Calculated properties

PBEsol run on TbCuGe [P63mc] finished: formation energy = -0.7 eV per atom
PBEsol+DMFT at 600 K with a fixed double counting run on Co₂Ga [No. 63], double counting: fixed, bands: pbesol, kelvin: 600 finished: magnetic ions' share of the states at the poorer edge of the gap by DMFT, taken as 0 if there is no gap or a wide band sets it = 0.00 %, mean lasting moment of the Co atoms by DMFT = 0.72 μB
r²SCAN+rVV10 run on Ca₂GaSbS₅(2 1 0) surface [No. 62] (remark: perhaps lowered by a distortion) finished: surface energy = 0.4 J/m²
r²SCAN+U run on K2NiF4-type Sr₂VO₄ finished: volume = 13 Å³ per atom [experimental value: volume = 13.22 Å³/atom (diffraction)]
r2SCAN run on Ca₂Zn₇Al(1 0 0) surface [No. 115] finished: surface energy = 1.1 J/m²
r2SCAN run on MnFeB(1 0 2̄) surface [No. 12] finished: surface energy = 2.5 J/m²
r2SCAN run on perovskite calcium ferrate(IV) [No. 62], (1 0 0) surface plane finished: work function = 5.6 eV
r²SCAN+rVV10 run on Cd₅TeSe₄ [No. 82] finished: volume = 30 Å³ per atom
r²SCAN+U run on Cu₂CoTeO₆ [No. 24] finished: largest atomic moment = 2.59 μB, magnetisation = 0.00 T, lead of parallel spins over the best other order = -8.6 meV per magnetic atom
r2SCAN run on YNi₄Ga₆(101̄1) surface [No. 187], NM calculation finished: surface energy = 1.5 J/m²
r2SCAN run on PbGa₄O₇ [No. 31] finished: shear modulus = 21 GPa, Young's modulus = 53 GPa
the RPA on the volume (on r²SCAN's orbitals) run on magnesium pyrovanadate [No. 12] finished: volume by the RPA = 12.13 Å³ per atom [experimental value: Mg2V2O7 (P-1): volume = 12.13 Å³/atom (diffraction)]
the RPA on the bulk modulus (on r²SCAN's orbitals) run on Cu₂ZnSiSe₂S₂ [No. 5] finished: bulk modulus by the RPA = 81 GPa
r²SCAN+rVV10 run on CaAs₃(1 1̄ 0) surface [No. 2] finished: work function = 4.8 eV
r²SCAN+rVV10 run on monoclinic copper germanium sulphide(1 3 1̄) surface (remark: may be polar) finished: surface energy = 0.6 J/m²
diffusion Monte Carlo on cohesion (with LDA's fixed nodes, against r²SCAN+rVV10) run on CsSc(SeO₄)₂ [No. 147] finished: correction by diffusion Monte Carlo to the cohesive energy = -0.13 eV per atom
r2SCAN run on Hf₅Ga₃ [No. 140] finished: largest atomic moment = 0.44 μB, magnetisation = 0.22 T, size of the spin polarisation at Fermi level = 13 %, lead of parallel spins over the best other order = 7 meV per magnetic atom
HSE06 with spin-orbit coupling run on Bi3SbS6 [P21/m] finished: excess of the least direct gap over the band gap by HSE06 with spin-orbit coupling = 0.08 eV, narrowing of HSE06's band gap by spin-orbit coupling = 0.33 eV
r2SCAN run on LaAc₃ [No. 194] finished: formation energy = 0.0 eV per atom
r2SCAN run on Sr₆Rh₅O₁₅ [No. 155] finished: net magnetic moment = 0.0 μB per atom
r2SCAN run on α-niobium hemicarbide(2 1 2) surface [No. 62] finished: work function = 3.6 eV
r2SCAN run on Mn2InGe [I4mm] finished: net magnetic moment = 0.0 μB per atom
r²SCAN+rVV10 run on Rb2SnTe5 [I4/mcm] finished: formation energy = -0.7 eV per atom
the RPA on the bulk modulus (on r²SCAN's orbitals) run on C14 zirconium dialuminide [No. 194] finished: bulk modulus by the RPA = 115 GPa